MgHg2Se3 (No. 9)
functional: SevenNet-0 (machine-learned potential)
G_VRH: 12.33 GPa
Young's modulus (Voigt–Reuss–Hill average): 33.76 GPa
Poisson's ratio νH in the Hill approximation: 0.369
speed of sound (longitudinal, polycrystalline): 3.098 km/s
vt (polycrystal): 1.411 km/s
elastic-constant Debye temperature TD: 153.1 K

AuBSe2 (No. 122)
functional: DFT-PBEsol
remark: doubtful
hole effective mass (harmonic mean over directions): 0.207 m₀

Cu3BiTe4 (P-43m)
functional: DFT (r2SCAN)
electronic DOS in a window of about ±0.2 eV centered on the Fermi energy: 0.564 states/eV per atom

Cd2SeTe (No. 156), biaxially strained by +2% in the (11-20) plane
functional: DFT (r2SCAN)
average volume per atom: 32.7 Å^3/atom

C3H5F5NNb (Pna21)
functional: PET-MAD-S 1.6+D3(BJ) (machine-learned potential)
ΔHf: -1.39 eV/atom

CSe (Pnma), at 0.5 GPa
functional: evGW0@PBEsol
calculated band-gap energy: 5.03 eV

BaBiO3 (No. 221)
functional: optB88-vdW
remark: doubtful: the cells may differ in a second way, such as a distortion that only some of them made, so their differences needn't come from the stated change
electronic DOS in a window of about ±0.4 eV centered on the Fermi energy: 0.149 states/eV per atom

LuSF (No. 166)
functional: DFT-PBEsol
εs: 14.9

Cs2FeSe2 (No. 72)
functional: DFT (r2SCAN)
bulk modulus B: 20 GPa

Ta6WSi (No. 200)
functional: HSEsol
electronic DOS in a window of about ±0.2 eV centered on the Fermi energy: 0.547 states/eV per atom

Rb2LiAgBr2Cl2 (No. 25)
functional: hybrid DFT (HSE06)
calculated direct gap Eg,dir: 4.448 eV
median photon energy hν for optical transitions: 10.19 eV

C10H6Se2 (P-1)
functional: rVV10
average volume per atom: 11.6 Å^3/atom
experiment: volume = 12.25 Å³/atom (298 K, diffraction)

HfZr2CoNi2Al3 (Amm2)
functional: DFT (r2SCAN)
average volume per atom: 15.6 Å^3/atom

LaY3Hf4O14 (No. 166), (0001)-plane biaxial strain: -1.5%, cell clamped out of plane
functional: DFT-PBEsol
remark: doubtful: two programs disagree under PBEsol
total energy per atom referenced to zero strain: 8.765 meV per atom

Ag2HgSnSTe3 (No. 9)
functional: PET-OMAD-S (machine-learned potential)
average volume per atom: 30.4 Å^3/atom

CsHTe (No. 11)
functional: hybrid DFT (HSE06)
calculated direct gap Eg,dir: 3.387 eV
hole effective mass (harmonic mean over directions): 0.850 m₀

FeNi (No. 51), lattice parameters set to FePd values
functional: WC
net spin moment: 1.79 μ_B/atom
experiment: unstrained Fe0.5Ni0.5 (alloy, Fm-3m): saturation moment per atom = 1.69 μB (experimental value quoted from Swartzendruber et al.)

InS (No. 58), -1.5% axial strain in the [100] direction
functional: GLLB-SC
calculated direct gap Eg,dir: 2.912 eV
experiment: unstrained InS (Pnnm): smallest direct gap = 2.45 eV (single crystal, 290 K, electroreflectance)

UCuP2 (No. 139), biaxially strained by +1.5% in the (001) plane
functional: HSE12s
calculated band-gap energy: 0.00 eV

W7Ni (No. 139)
functional: PBEsol+DMFT
max. long-lived d moment (PM state): 0.121 Bohr magnetons
maximum equal-time d-shell moment: 1.070 Bohr magnetons
m*/m_band: 1.101

Ca3Al2P4 (C2/c)
functional: PET-OMat-S (machine-learned potential)
G_VRH: 34.63 GPa
Young's modulus (Voigt–Reuss–Hill average): 86.38 GPa
Poisson's ratio νH in the Hill approximation: 0.247
speed of sound (longitudinal, polycrystalline): 6.491 km/s
vt (polycrystal): 3.761 km/s
elastic-constant Debye temperature TD: 440.4 K

Hf2Mn3Ga (No. 166)
functional: r²SCAN-L
electronic DOS in a window of about ±0.2 eV centered on the Fermi energy: 0.894 states/eV per atom

PdCo3 (No. 194), moments aligned in the same direction
functional: DFT (r2SCAN)
net spin moment: 1.49 μ_B/atom

Ge2Sn3S2Se8 (P3m1)
functional: HSE06+D3
calculated direct gap Eg,dir: 1.094 eV

Fe7Al (Fm-3m)
functional: optB86b-vdW
net spin moment: 1.94 μ_B/atom

BaAgCuBi2 (P4/nmm)
functional: AM05
ΔHf: -0.38 eV/atom

Li2BaCrO4 (No. 121)
functional: SCAN
remark: doubtful: it includes the strain energy of another functional's geometry
ΔHf: -2.50 eV/atom

PdSe (No. 186)
functional: RPA@r²SCAN
ΔHf: -0.02 eV/atom

TiIrCo4 (F-43m), +2.4% uniaxial strain along [001]
functional: DFT-PBEsol
average volume per atom: 11.8 Å^3/atom

Si-III
functional: PET-MAD-S 1.6 (machine-learned potential)
lowest zone-center optical phonon frequency (negative if imaginary): 174.1 cm^-1

Ba2Rh2Zn (C2/c)
functional: PET-MAD-S 1.6 (machine-learned potential)
lowest zone-center optical phonon frequency (negative if imaginary): 48.56 cm^-1

CsRbSb2O5 (No. 1), lattice parameters set to CsRbBi2O5 values
functional: DD-r²SCANH
calculated band-gap energy: 5.49 eV